Simulation summary

r2SCAN run on NbZr4HfN6 (space group Cm), (001) in-plane biaxial strain of +1.5% finished: volume = 12.0 Å³ per atom
MACE-MPA-0 (machine-learned potential) run on Ag3Ni2Sr (space group P6/mmm), (0001) in-plane biaxial strain of -0.5% finished: volume = 19.3 Å³ per atom
GFN1-xTB (tight binding) run on Ni4CoSi10 (space group Immm) finished: volume = 14.6 Å³ per atom
PBEsol run on BiPFe2O6 (space group R3m), ferromagnetic (10-11) planes stacked antiferromagnetically finished: volume = 12.7 Å³ per atom
PET-OMAD-S+D3(BJ) (machine-learned potential) run on InCuBr4 (space group P2/m) finished: volume = 24.3 Å³ per atom
PBE run on Cd2SSe (space group P6_3mc) (remark: doubtful) finished: volume = 27.9 Å³ per atom
PBEsol run on In5As4Sb (space group I-4m2) finished: volume = 29.4 Å³ per atom
PBE run on t-hafnium oxide finished: volume = 11.3 Å³ per atom [observed: HfO2 (P21/c): volume = 11.53 Å³/atom (diffraction)]
PBEsol run on SiSn (space group P6_3mc), initial space group P63mc, form 1 finished: volume = 26.9 Å³ per atom
MACE-MPA-0 (machine-learned potential) run on NbScSr2O6 (space group P4/mmm) finished: volume = 13.8 Å³ per atom
CHGNet 0.3.0 (machine-learned potential) run on Tl5Bi3 (space group I4/mcm) finished: volume = 33.8 Å³ per atom
MACE-MPA-0 (machine-learned potential) run on CdPbTe2 (space group I4/mcm) finished: volume = 31.1 Å³ per atom
LDA run on SnTiSi2O8 (space group P3), at 3 gigapascals finished: volume = 16.5 Å³ per atom
CHGNet 0.3.0 (machine-learned potential) run on GeSiO4 (space group P321), (0001) in-plane biaxial strain of -2.4% finished: volume = 16.4 Å³ per atom
LDA run on InTe (space group I4/mcm), +1% biaxial strain in the (001) plane finished: volume = 30.1 Å³ per atom [observed: unstrained InTe (Fm-3m): volume = 29.22 Å³/atom (diffraction)]
LDA run on Zn2STe (space group R3m) finished: volume = 22.9 Å³ per atom